Computed values

Calculations on CsCa2 (space group P6_3/mmc) with r2SCAN (remark: the magnetic order is undecided) yield a largest atomic moment of 0.05 μB, a magnetisation of 0.00 T and a size of the spin polarisation at Fermi level of 4 %.
With HSE06, on the structure from r2SCAN+D4, we obtain for germanium monotelluride (space group Cmc2_1) an electronic permittivity in HSE06 of 29.09. Experimentally, GeTe (R3m) has an electronic permittivity of 36 (295 K).
Calculations on LaPa6TaO19 (space group P-6c2) (treated as non-magnetic) with r2SCAN yield a density of 7.89 g/cm³ and a cohesive energy of 7.59 eV/atom.
Calculations on Ba3AlO4 (space group I4/mcm) with r2SCAN yield a width of the clear window above the lowest plasmon of 0.51 eV, a width of the hyperbolic range of photon energy of 0.07 eV, a chroma C* of 8, a lightness L* of 45, a redness a* of -2 and a yellowness b* of 7.
With r2SCAN+rVV10, we obtain for Li2Sr5Ca10Si4S18 (0001) (space group R-3m) an ionization potential of 3.89 eV.
Calculations on Sc8CAs6 (space group Fm-3m) with a learned potential, at 300 K with vibrations, on a structure that the potential relaxed and DFT didn't yield a volume at 300 K with vibrations by a learned potential of 20.84 Å³ per atom.
Calculations on Rb3AsTe3 (111) (space group C2/c) with r2SCAN+rVV10 yield a surface energy of 0.26 J/m².
Calculations on InAlN2 (space group I-42d) with DD-r2SCANH with spin-orbit coupling yield an excess of the least direct gap over the band gap by DD-r2SCANH of 0.00 eV.
Calculations on Na2BaO (space group P4/nmm) with r2SCAN yield a bulk modulus of 16 GPa.
With r2SCANh, we obtain for MgZn3Si3As6S (space group R3) a net moment of 0.00 μB per atom.
Calculations on Cd2GaAlSb2Te2 (space group Pm) with r2SCAN yield an electronic permittivity by r2SCAN of 9.80.
With HSE06, we obtain for Cs2Cd3Te4 (space group Ibam) (temperature: 300) a lattice thermal conductivity in its best direction at 300 K by the Boltzmann equation in HSE06 of 0.41 W/(m K), a mean lattice thermal conductivity with one isotope of each element at 300 K by the Boltzmann equation in HSE06 of 0.34 W/(m K), a share of the heat-carrying phonons' scattering that is by four-phonon collisions at 300 K by the Boltzmann equation in HSE06 of 23.6 %, a free path beyond which half of the heat is carried at 300 K by the Boltzmann equation in HSE06 of 7.2 nm, a lattice thermal conductivity along a at 300 K by the Boltzmann equation in HSE06 of 0.41 W/(m K) and a lattice thermal conductivity along b at 300 K by the Boltzmann equation in HSE06 of 0.39 W/(m K).
With PBEsol, we obtain for Y4BS3 (space group Cmmm) a calculated band gap of 0.00 eV.
Calculations on TiMo2 (21-30) (space group P-3m1) with r2SCAN yield a surface energy of 2.80 J/m².
Calculations on zinc blende cobalt monoselenide with HSE06 yield a calculated least direct gap of 2.80 eV.
Calculations on Cs2SnBr2Cl4 (space group I4/mmm) with G0W0 from r2SCAN (with r2SCAN's spin-orbit coupling added) yield a calculated least direct gap by G0W0 with spin-orbit coupling of 4.69 eV and a calculated excess of the least direct gap over the band gap by G0W0 with spin-orbit coupling of 0.00 eV.
With r2SCAN+rVV10, we obtain for Li3TlF6 (space group Pna21) a density of 5.20 g/cm³ and a cohesive energy of 3.97 eV/atom.
Calculations on Y5N3F4 (space group R-3m) with r2SCAN+D4 yield a width of the clear window above the lowest plasmon of 1.30 eV, a width of the hyperbolic range of photon energy of 1.35 eV, a chroma C* of 55, a lightness L* of 65, a redness a* of 1 and a yellowness b* of 55.
Calculations on Ti4VC4N (space group I4/m) with r2SCAN yield a shear modulus of 200 GPa and a Young's modulus of 480 GPa.
Calculations on Hg2PI (space group I-42d) with PBEsol yield a net moment of 0.00 μB per atom.
With r2SCAN, with independent particles, we obtain for FePdP (space group Pnma) a film's extinction coefficient k at 193 nm of 1.83 and a film's refractive index n at 193 nm of 2.14.
With r2SCAN+rVV10, we obtain for the (20-1) surface of monoclinic NbTe2 (space group C2/m) a work function of 5.04 eV.
With Boltzmann equation in r2SCAN, we obtain for BN (space group Pm) (temperature: 300, grain: 20) (remark: relaxed again to a c axis 11% shorter than its try's) a mean lattice thermal conductivity at 300 K by the Boltzmann equation in r2SCAN of 73.02 W/(m K), a mean width of the phonons, as a share of their frequency, at 300 K by the Boltzmann equation in r2SCAN of 0.50 %, a share of the lattice thermal conductivity that is tunnelling between modes at 300 K by the Boltzmann equation in r2SCAN of 3.00 % and a mean lattice thermal conductivity in r2SCAN at 300 K in grains of 20 nm of 26.1 W/(m K). As measured, BN (phase not stated) has a thermal conductivity of 60 W/(m K) (ceramic, 298 to 373 K).
With HSE06, we obtain for delafossite LaCuO2 (space group R-3m) a highest vibration at Γ, without the longitudinal shift, in HSE06 of 643 cm⁻¹, a strength of the strongest infrared line in HSE06 of 1276 km/mol per formula unit, a strength per volume of all the infrared lines in HSE06 of 29.83 km/mol per Å³, a share of the strongest infrared line in the strength of all, in HSE06 of 59 % and a frequency of the strongest infrared line in HSE06 of 279 cm⁻¹. In experiments on it, the highest zone-centre phonon is 652 cm⁻¹ (3-layer polytype, powder, Raman).